First-principles data

## orthorhombic AlAs₂Ga in Pmc2₁
SevenNet-l3i5 (machine-learned potential) results
formation enthalpy: -0.4 eV atom⁻¹

## orthorhombic zinc diphosphide in Pna2₁
PET-MAD-S 1.6 (machine-learned potential) results
Hill shear modulus: 46.65 GPa
E_Hill: 114.8 GPa
polycrystalline Poisson's ratio ν (Hill average): 0.231
isotropic aggregate V_P: 6.103 km/s
polycrystalline shear wave velocity: 3.610 km/s
Debye characteristic temperature from elastic data: 440.9 K
experimental value: ZnP2 (P41212): shear modulus = 39.3 GPa (single crystal, ultrasonic velocities); ZnP2 (α, P41212): Debye temperature = 465 K